formula; space group; case; method; remark; result; experiment
Au2InSb2; P63/mmc; -; PET-OMAD-S (machine-learned potential); -; formation energy from the elements -0.06 eV per atom; -
NaHoO2; C2/m; P2/m order with 50% unlike pairs; HSEsol; -; "maximum site-projected spin moment 3.954 Bohr magnetons; relative energy vs. R-3m ordering 0.000 meV per atom"; -
Na2AlNiO4; P2/m; -; mTASK; not the ground state; magnetic moment 0.00 μB per atom; -
rhombohedral Zn2SeTe; R3m; R3m configuration, 12% heteroatomic pairs; r2SCAN; -; cell volume per atom 25.6 Å³ per atom; -
orthorhombic C2Cl3N; Cmc21; at a pressure of 3 GPa; HSE06+BSE; -; "lowest direct exciton binding energy 1.833 eV; lowest bright exciton energy 5.066 eV; refractive index at λ = 589 nm from the Bethe–Salpeter equation 1.865"; -
monoclinic Nb2NiPt; P2/m; +0.75% (001) biaxial strain; r2SCAN; -; "longest Nb–X distance (X = first-shell neighbor) 2.997 Å; strain component in the direction normal to (001) -0.641 %"; -
tetragonal Ba2Cu2AsSbF2; P4mm; -; PBEsol; -; formation energy from the elements -1.75 eV per atom; -
cubic zirconium monosulfide; F-43m; -; HSE06; -; calculated band gap 0.00 eV; ZrS (NaCl type, Fm-3m): band gap 0 eV (a metal, no gap)
tetragonal yttrium orthophosphate; I41/amd; -; r2SCAN; -; cell volume per atom 10.3 Å³ per atom; volume 11.87 Å³/atom (diffraction)
trigonal GeSi5; P-3m1; -; r2SCAN; -; electron effective mass 0.27 m_0; -
monoclinic MgCd2Hg2Se5; C2; -; PET-MAD-S 1.6 (machine-learned potential); -; B0 47 GPa; -
rhombohedral BaSrScNbO6; R3; -; HSE06; -; "theoretical density 5.640 g/cm3; average nearest-neighbor distance 2.139 Å; lattice constant a 5.763 Å; c 14.09 Å; mean bond length between the Nb site and its 6 nearest neighbours 1.982 Å"; -